DFT results

With PBEsol, we obtain for CdO (space group Fm-3m) (at 2 GPa) a G_Hill of 51.03 GPa, a VRH-averaged elastic modulus E of 138.0 GPa, a C11 of 235.7 GPa, a C12 of 116.3 GPa, a C44 of 45.95 GPa and a VRH Poisson's ratio of 0.353. Calculations on Cu3AsS4 (space group I-42m, #121) with PBEsol yield a G_Hill of 33.57 GPa, a VRH-averaged elastic modulus E of 88.97 GPa, a C11 of 113.3 GPa, a C12 of 69.94 GPa, a C13 of 71.33 GPa and a C33 of 111.3 GPa. Experiment gives Cu3AsS4 (phase not stated) a shear modulus of 47.5 GPa (298 K, ultrasound) and a Young's modulus of 132 GPa (298 K). With rev-vdW-DF2, we obtain for graphite (C) (space group P6_3/mmc, #194) (+1.2% biaxial strain in the (0001) plane) a G_Hill of 118.6 GPa, a VRH-averaged elastic modulus E of 278.7 GPa, a C11 of 975.4 GPa, a C12 of 146.0 GPa, a C13 of -10.90 GPa and a C33 of 41.12 GPa. Measurements on unstrained C (graphite (hexagonal), P63/mmc) find a C12 of 180 GPa (single crystal). Measurements on unstrained C (graphite, P63/mmc) find a shear modulus of 9.7 GPa (polycrystal, 298 K, isotropic graphite, extrapolated to zero porosity), a Young's modulus of 1000 GPa (single crystal, whisker, tensile modulus along whisker axis), a C11 of 1060 GPa (single crystal, 293 K), a C13 of 0 GPa (single crystal, inelastic x-ray scattering) and a C33 of 36.5 GPa (single crystal, 293 K). Calculations on MgZnSe2 (space group P3m1, #156) with PET-MAD-S 1.6 (machine-learned potential) yield a G_Hill of 21.58 GPa, a VRH-averaged elastic modulus E of 56.98 GPa, a C11 of 83.25 GPa, a C12 of 38.99 GPa, a C13 of 33.30 GPa and a C33 of 97.32 GPa. With PET-OMAD-S (machine-learned potential), we obtain for HfNbC2 (space group P4/mmm, #123) (1 + 1 superlattice) a G_Hill of 160.0 GPa, a VRH-averaged elastic modulus E of 396.6 GPa, a VRH Poisson's ratio of 0.239, a polycrystalline longitudinal sound velocity of 6.639 km/s, an aggregate shear-wave velocity V_S of 3.885 km/s and a Debye temperature (elastic) of 567.1 K. Calculations on B1 AgBr (at 4 GPa) with PBEsol yield a G_Hill of 11.73 GPa, a VRH-averaged elastic modulus E of 33.42 GPa, a C11 of 117.6 GPa, a C12 of 51.06 GPa and a C44 of 4.79 GPa. Experiment gives AgBr (Fm-3m) at ambient pressure a Young's modulus of 24.7 GPa and a C12 of 33 GPa (single crystal, 293 K, ultrasonic). Experiment gives AgBr (bromyrite, Fm-3m) at ambient pressure a C44 of 7.2 GPa (single crystal, 299 K). Experiment gives AgBr (rock-salt, Fm-3m) at ambient pressure a C11 of 56.3 GPa (single crystal, 300 K). Experiment gives AgBr (rocksalt, Fm-3m) at ambient pressure a shear modulus of 9 GPa. Calculations on Ba2RuTaO6 (space group Fm-3m) with MACE-MPA-0 (machine-learned potential) yield a G_Hill of 69.13 GPa, a VRH-averaged elastic modulus E of 181.6 GPa, a VRH Poisson's ratio of 0.314, a polycrystalline longitudinal sound velocity of 5.700 km/s, an aggregate shear-wave velocity V_S of 2.970 km/s and a Debye temperature (elastic) of 412.2 K. With PET-MAD-S 1.6 (machine-learned potential), we obtain for AlCu (space group P6_3/mmc, #194) a G_Hill of 53.41 GPa, a VRH-averaged elastic modulus E of 137.3 GPa, a C11 of 167.8 GPa, a C12 of 73.05 GPa, a C13 of 66.16 GPa and a C33 of 218.7 GPa. When AlCu (body-centred orthorhombic) is measured, the Young's modulus is 138 GPa. Calculations on beta-tin Si (space group I41/amd) with GFN1-xTB (tight binding) yield a G_Hill of 63.39 GPa, a VRH-averaged elastic modulus E of 161.4 GPa, a C11 of 216.4 GPa, a C12 of 58.49 GPa, a C13 of 94.74 GPa and a C33 of 146.5 GPa. When Si (Fd-3m) is measured, the shear modulus is 64.1 GPa and the Young's modulus is 161 GPa (polycrystal, polysilicon). Calculations on NiAs-type NiTe (space group P6_3/mmc, #194) with SevenNet-0 (machine-learned potential) yield a G_Hill of 11.72 GPa, a VRH-averaged elastic modulus E of 33.95 GPa, a C11 of 136.4 GPa, a C12 of 115.4 GPa, a C13 of 83.49 GPa and a C33 of 163.9 GPa. Calculations on double perovskite Cs2AgAsBr6 with PBEsol yield a G_Hill of 12.18 GPa, a VRH-averaged elastic modulus E of 32.16 GPa, a C11 of 50.63 GPa, a C12 of 19.31 GPa and a C44 of 10.29 GPa. With LDA, we obtain for cubic SrF2 a G_Hill of 37.88 GPa, a VRH-averaged elastic modulus E of 99.02 GPa, a C11 of 139.8 GPa, a C12 of 58.27 GPa, a C44 of 36.07 GPa and a VRH Poisson's ratio of 0.307. Measurements on it find a shear modulus of 34.6 GPa (fluorite, 300 K, Hill average of single-crystal constants, ultrasonic pulse), a Young's modulus of 89 GPa, a C11 of 123.5 GPa (fluorite, single crystal, 300 K, ultrasonic), a C12 of 45 GPa (single crystal), a C44 of 31.7 GPa and a Poisson's ratio of 0.29 (cubic, 293 K, polycrystal average from single-crystal data). Calculations on CaAl2C2 (space group P-3m1, #164) with SevenNet-l3i5 (machine-learned potential) yield a G_Hill of 89.86 GPa, a VRH-averaged elastic modulus E of 215.2 GPa, a C11 of 269.6 GPa, a C12 of 59.74 GPa, a C13 of 46.46 GPa and a C33 of 227.5 GPa. With PET-OMAD-S (machine-learned potential), we obtain for PtCuAl2 (space group P-6m2, #187) a G_Hill of 47.38 GPa, a VRH-averaged elastic modulus E of 126.2 GPa, a C11 of 159.2 GPa, a C12 of 102.0 GPa, a C13 of 93.15 GPa and a C33 of 244.7 GPa. With PET-OMat-S (machine-learned potential), we obtain for WMoN2 (space group Pmm2) a G_Hill of 133.5 GPa, a VRH-averaged elastic modulus E of 355.7 GPa, a VRH Poisson's ratio of 0.332, a polycrystalline longitudinal sound velocity of 6.532 km/s, an aggregate shear-wave velocity V_S of 3.275 km/s and a Debye temperature (elastic) of 503.2 K. With PET-OMAD-S (machine-learned potential), we obtain for MgCdSe2 (space group R3m, #160) a G_Hill of 13.20 GPa, a VRH-averaged elastic modulus E of 36.36 GPa, a C11 of 71.17 GPa, a C12 of 40.90 GPa, a C13 of 36.23 GPa and a C33 of 74.32 GPa. Calculations on YSeH (space group P-6m2, #187) (+1.6% uniaxial strain along [11-20]) with PBEsol yield a G_Hill of 68.63 GPa, a VRH-averaged elastic modulus E of 163.1 GPa, an energy relative to the unstrained structure of 1.949 meV/atom, an axial stress under uniaxial loading (tensile positive) of 2.525 GPa and a VRH Poisson's ratio of 0.188. Calculations on C49 HfSi2 with PET-OMAD-S (machine-learned potential) yield a G_Hill of 90.48 GPa, a VRH-averaged elastic modulus E of 221.1 GPa, a VRH Poisson's ratio of 0.222, a polycrystalline longitudinal sound velocity of 5.569 km/s, an aggregate shear-wave velocity V_S of 3.329 km/s and a Debye temperature (elastic) of 436.1 K. With PBEsol, we obtain for InI (space group Cmcm, #63) a G_Hill of 11.30 GPa, a VRH-averaged elastic modulus E of 28.81 GPa, a VRH Poisson's ratio of 0.275, a polycrystalline longitudinal sound velocity of 2.502 km/s and an aggregate shear-wave velocity V_S of 1.394 km/s. Calculations on CsCl (space group F-43m, #216) with PBEsol yield a G_Hill of 1.00 GPa, a VRH-averaged elastic modulus E of 2.90 GPa, a relative energy E_rel vs. the CsCl-type polymorph of 86.47 meV/atom, a VRH Poisson's ratio of 0.450 and a polycrystalline longitudinal sound velocity of 2.095 km/s. In the lab, CsCl (CsCl structure, Pm-3m) shows a longitudinal speed of sound of 2.839 km/s (polycrystal, derived from elastic constants and density, VRH average). In the lab, CsCl (Pm-3m) shows a shear modulus of 10.1 GPa. In the lab, CsCl (cubic, Pm-3m) shows a Young's modulus of 25 GPa (293 K, polycrystal average from single-crystal data) and a Poisson's ratio of 0.27 (polycrystal, 293 K). Calculations on RbO3Cl (space group R3m, #160) with r2SCAN yield a G_Hill of 12.32 GPa, a VRH-averaged elastic modulus E of 31.05 GPa, a C11 of 44.10 GPa, a C12 of 14.50 GPa and a C13 of 15.18 GPa. Calculations on AlB2-type NbB2 (at 4 GPa) with PET-OMAD-S (machine-learned potential) yield a G_Hill of 195.2 GPa, a VRH-averaged elastic modulus E of 468.5 GPa, a C11 of 546.3 GPa, a C12 of 107.0 GPa, a C13 of 172.7 GPa and a C33 of 362.7 GPa. Experimentally, NbB2 (P6/mmm) at ambient pressure has a Young's modulus of 637 GPa (298 K). Calculations on BeTe (space group F-43m, #216) with PET-OMAD-S (machine-learned potential) yield a G_Hill of 38.52 GPa, a VRH-averaged elastic modulus E of 94.69 GPa, a C11 of 94.39 GPa, a C12 of 40.23 GPa, a C44 of 48.78 GPa and a highest Γ-point phonon frequency of the simulation cell of 542.9 cm^-1. When BeTe (F-43m) is measured, the C11 is 89 GPa (film, Raman frequencies of folded acoustic phonons). With PBEsol, we obtain for InSb (at 6 GPa) a G_Hill of 20.57 GPa, a VRH-averaged elastic modulus E of 56.23 GPa, a C11 of 87.19 GPa, a C12 of 61.77 GPa and a C44 of 28.41 GPa. Experiment gives InSb (cubic, F-43m) at ambient pressure a C11 of 66.7 GPa (single crystal). Experiment gives InSb (zincblende, F-43m) at ambient pressure a shear modulus of 24.2 GPa (isotropic polycrystal average), a Young's modulus of 61.9 GPa (isotropic polycrystal average), a C12 of 36.45 GPa and a C44 of 31.32 GPa (extrapolated to 0 K from 4.2 K, at 10 MHz, ultrasound). With PET-OMAD-S (machine-learned potential), we obtain for MgO a G_Hill of 126.8 GPa, a VRH-averaged elastic modulus E of 302.2 GPa, a C11 of 295.9 GPa, a C12 of 97.24 GPa, a C44 of 149.3 GPa and a highest Γ-point phonon frequency of the simulation cell of 540.7 cm^-1. Experiment gives it a shear modulus of 130.8 GPa (periclase, single crystal, 298 K, Hill average from single-crystal moduli), a Young's modulus of 320 GPa (cubic), a C11 of 294 GPa (cubic), a C12 of 91 GPa (rock-salt) and a C44 of 148 GPa (single crystal, 293 K, ultrasonic). Calculations on rock-salt TiN (space group Fm-3m) (at 7.5 GPa) with PET-OMAD-S (machine-learned potential) yield a G_Hill of 169.6 GPa, a VRH-averaged elastic modulus E of 426.3 GPa, a C11 of 643.7 GPa, a C12 of 116.7 GPa, a C44 of 125.3 GPa and a VRH Poisson's ratio of 0.257. As measured, TiN (Fm-3m) at ambient pressure has a shear modulus of 210 GPa (polycrystal, 298 K), a Young's modulus of 340 GPa and a Poisson's ratio of 0.25. As measured, TiN (cubic, Fm-3m) at ambient pressure has a C11 of 625 GPa, a C12 of 165 GPa and a C44 of 163 GPa. Calculations on MgZnO2 (space group P3m1, #156) (-1.5% biaxial strain in the (0001) plane) with PBEsol yield a G_Hill of 41.82 GPa, a VRH-averaged elastic modulus E of 114.2 GPa, a C11 of 204.3 GPa, a C12 of 121.2 GPa and a C13 of 104.5 GPa. Calculations on cassiterite (SnO2) with PET-OMAD-S (machine-learned potential) yield a G_Hill of 47.88 GPa, a VRH-averaged elastic modulus E of 132.1 GPa, a C11 of 187.1 GPa, a C12 of 185.5 GPa, a C13 of 136.5 GPa and a C33 of 387.4 GPa. When it is measured, the shear modulus is 98 GPa (polycrystal, ultrasonic), the Young's modulus is 263 GPa (298 K), the C11 is 262 GPa (single crystal, ultrasonic pulse superposition), the C12 is 177.2 GPa (single crystal), the C13 is 155.5 GPa (single crystal) and the C33 is 449.6 GPa (single crystal). With LDA, we obtain for antifluorite K2Se (space group Fm-3m, #225) a G_Hill of 9.34 GPa, a VRH-averaged elastic modulus E of 24.43 GPa, a C11 of 34.73 GPa, a C12 of 14.36 GPa and a C44 of 8.82 GPa. With r2SCAN+rVV10, we obtain for PbF2 (space group Fm-3m, #225) a G_Hill of 24.50 GPa, a VRH-averaged elastic modulus E of 66.80 GPa, a C11 of 116.3 GPa, a C12 of 63.97 GPa and a C44 of 23.44 GPa. Experimentally, it has a shear modulus of 22.97 GPa (fluorite, single crystal, 300 K, Hill average of single-crystal constants, ultrasonic pulse), a Young's modulus of 60.6 GPa (β), a C11 of 88.8 GPa (fluorite, single crystal), a C12 of 47.2 GPa (cubic, single crystal, 300 K) and a C44 of 24.54 GPa (fluorite, single crystal). With PBEsol, we obtain for GaAlP2 (space group P-4m2, #115) a G_Hill of 49.16 GPa, a VRH-averaged elastic modulus E of 124.0 GPa, a C11 of 161.2 GPa, a C12 of 33.92 GPa and a C13 of 63.71 GPa. Calculations on MgZn2O3 (space group P3m1, #156) with PBEsol yield a G_Hill of 41.04 GPa, a VRH-averaged elastic modulus E of 112.0 GPa, a C11 of 214.2 GPa, a C12 of 109.8 GPa and a C13 of 90.85 GPa.